Ta-Ir-Co-Al compound TaIrCoAl [R3m], -2% isotropic strain within the (110) plane | r2SCAN | highest Γ-point phonon frequency of the simulation cell: 336.3 cm^-1 | largest atomic spin magnetic moment: 1.631 μ_B | total energy per atom referenced to zero strain: 16.18 meV/atom | half-trace of the in-plane stress tensor (compression negative): -9.389 GPa
zinc oxide (ZnO) [I4cm], -3% isotropic strain within the (110) plane | r2SCAN | calculated smallest direct gap: 1.416 eV; vs lab value: unstrained ZnO (P63mc): band gap = 3.37 eV (powder, 10 K, photoluminescence)